{"formula": "Sr5Au2Bi5", "sg": "C2/m", "xc": "r2SCAN+rVV10", "ΔH_f [eV atom⁻¹]": -0.89}
{"formula": "Ti5Rh", "sg": "P4/mmm", "xc": "r2SCAN meta-GGA", "B_0 [GPa]": 130}
{"formula": "Hf3Se2", "sg": "I4/mmm", "xc": "r2SCAN+rVV10", "V/N [Å^3/atom]": 21.1}
{"formula": "NbRh4In3", "sg": "I4/mmm", "case": "(114) surface", "xc": "RPBE", "RPBE adsorption energy of O [eV]": -0.69}
{"formula": "Pt2Au3", "sg": "R-3m", "xc": "r2SCAN meta-GGA", "volumetric mass density [g/cc]": 19.73, "energy above the lowest-energy combination of other phases [meV atom⁻¹]": 16, "cohesive energy [eV atom⁻¹]": 4.31, "density of states at the Fermi energy [per eV per atom]": 0.43}
{"formula": "La3Rh2", "sg": "R-3", "xc": "r2SCAN meta-GGA", "modulus of rigidity [GPa]": 11, "Young's modulus E [GPa]": 32}
{"formula": "erbium monobismuthide (ErBi)", "sg": "Fm-3m", "xc": "revTPSS", "volumetric mass density [g/cc]": 10.44, "density of states at the Fermi energy [per eV per atom]": 0.15}
{"formula": "rock-salt columbium carbide", "sg": "Fm-3m", "case": "dilute Ge solute", "xc": "r2SCAN meta-GGA", "ΔH_sol(Ge on C site) [eV]": 3.71, "ΔH_sol(Ge on C site) at saturation [eV]": 3.71, "volume change per Ge atom substituting for C [Å^3]": 12.7}
{"formula": "TaAl2", "sg": "Pnma", "xc": "r2SCAN meta-GGA", "B_0 [GPa]": 150}
{"formula": "Y3Ni3Cu", "sg": "Cmcm", "xc": "r2SCAN meta-GGA", "B_0 [GPa]": 94}
{"formula": "CoCO3", "sg": "R-3c", "experiment": "bulk modulus = 125 GPa (calcite structure, powder, 300 K, high-pressure energy-dispersive XRD)", "xc": "r2SCAN meta-GGA", "B_0 [GPa]": 136}
{"formula": "GeSiS3", "sg": "P21/c", "xc": "r2SCAN+D4", "ΔH_f [eV atom⁻¹]": -0.55}